Simulation summary

At the PET-OMAD-S (machine-learned potential) level, rock-salt AgCl in Fm-3m shows an isotropic shear modulus μ (Hill approximation) of 7.98 GPa, a VRH Young's modulus of 22.80 GPa, an elastic tensor component C11 of 75.25 GPa, an elastic tensor component C12 of 42.50 GPa, an elastic tensor component C44 of 4.71 GPa and a νH of 0.429. When it is measured, the shear modulus is 8.03 GPa (isotropic average of measured elastic constants), the Young's modulus is 20 GPa, the C11 is 60 GPa (single crystal, 298 K), the C12 is 36.2 GPa (NaCl type, single crystal, 298 K), the C44 is 6.22 GPa (single crystal) and the Poisson's ratio is 0.41 (cerargyrite).